DFT results

formula, symmetry, functional, volume [Å³/atom], measured
ZrNi2Si6, Immm, r2SCAN, 15, -
Ge3As2Sb, C2/m, rev-vdW-DF2, 25, -
ordered Sc₀.₇₅Al₀.₂₅N, "Pmmn, no. 59", HSE06, 11, -
Pt3PdS8, R-3m, rev-vdW-DF2, 20, -
TiTaNi2Si4, Pmm2, SCAN+rVV10, 13, -
LaPd₂Zn₂, "Fmmm, no. 69", MACE-MPA-0 (machine-learned potential), 20, -
Ag₃FrS₂, "P3̄m1, no. 164", r2SCAN, 32, -
Al₄V₅, "I4/mmm, no. 139", PET-OMat-S (machine-learned potential), 14, -
Ge₂Ni, "Fm3̄m, no. 225", MACE-MPA-0 (machine-learned potential), 16, -
O₉Sc₂Y₄, "P2₁/c, no. 14", r2SCAN, 14, -
OSSi, "I2₁2₁2₁, no. 24", WC, 18, -
Cs4NiO4, C2/m, PBEsol, 22, -
OsSi₂, "Cmce, no. 64", r2SCAN+rVV10, 14, -
A15 Nb₃Sb, -, PBEsol, 18, volume 18.24 Å³/atom (diffraction)
Pb6HfO8, Fm-3m, r2SCAN, 18, -
Cl₂NbSe₂, "P1̄, no. 2", rVV10, 24, volume 23.68 Å³/atom (diffraction)